First-principles data

| formula | space group | system | functional | remark | volume [Å3/atom] | experimental value |
|---|---|---|---|---|---|---|
| Mo1 Se8 W3 | P-6m2, hexagonal | - | GFN1-xTB (tight binding) | - | 19.0 | - |
| As2 Cd1 Sn1 | P-4m2, tetragonal | - | r2SCAN+D3(BJ) | - | 27.9 | - |
| Se2 Ti1 | P4₂/nmc, tetragonal | - | PBE | - | 21.6 | Se2 Ti1 (P-3m1): volume 21.80 Å³/atom (diffraction) |
| Cr2 Mo1 N4 W1 | Pmm2, orthorhombic | -1.5% biaxial strain in the (001) plane | SevenNet-0 (machine-learned potential) | - | 9.3 | - |
| FeCo7 | Cmm2 | - | PET-OMat-S (machine-learned potential) | - | 10.9 | - |
| Na5LiSe6 | P-62m | at 3 GPa | PET-MAD-S 1.6 (machine-learned potential) | - | 22.7 | - |
| Fe3Cd9Si | P63/mmc | - | PBE | - | 18.5 | - |
| Ag1 W1 | Cmmm, orthorhombic | - | PET-OMat-S (machine-learned potential) | - | 16.8 | - |
| Sn2CGe | Pm | at 3 GPa | PW91 | - | 19.5 | - |
| Al4PAs2Sb | Amm2 | - | GFN1-xTB (tight binding) | - | 22.4 | - |
| Hf1 Si2 | Fddd, orthorhombic | - | PBE | - | 16.2 | Hf1 Si2 (Cmcm): volume 16.23 Å³/atom (diffraction) |
| Ge1 O7 Sc2 Si1 | Cm, monoclinic | +2.4% biaxial strain in the (010) plane | rigid-ion Morse (force field) | - | 12.4 | - |
| tetragonal rutile VO₂ | - | +0.5% biaxial strain in the (001) plane | PET-OMAD-S (machine-learned potential) | - | 9.6 | unstrained VO2 (P42/mnm): volume 9.77 Å³/atom (diffraction) |
| Be1 Co2 O3 | Imm2, orthorhombic | -3% biaxial strain in the (001) plane | SevenNet-l3i5 (machine-learned potential) | - | 10.3 | - |
| TiO₂-II | - | +1.6% uniaxial strain along [001] | Buckingham (force field) | - | 10.1 | unstrained TiO2 (P42/mnm): volume 10.40 Å³/atom (diffraction) |
| Mo3 N2 W1 | Imm2, orthorhombic | +0.8% biaxial strain in the (100) plane | PET-OMat-S (machine-learned potential) | - | 12.4 | - |
| Ir1 Sc1 Si3 | I4mm, tetragonal | - | MACE-MPA-0 (machine-learned potential) | - | 16.2 | - |
| Re7 Ta3 | P3m1, trigonal | - | PBEsol | - | 15.6 | - |
| Cu3 S2 Se1 | P-6m2, hexagonal | -1.2% uniaxial strain along [0001] | LDA | - | 16.9 | - |
| Fe1 O4 Ta1 | P2₁/c, monoclinic | - | r2SCAN | not the ground state | 11.2 | - |
| O4 Si1 Ti1 | F-43m, cubic | - | optB88-vdW | - | 21.0 | - |
| V6PtSi | Pm-3 | - | PBE | - | 13.5 | - |
| Al4P3As | Cm | - | PET-OMAD-S (machine-learned potential) | - | 21.0 | - |
| Na2SnCl6 | Fm-3m | - | PET-OMat-S (machine-learned potential) | - | 27.7 | - |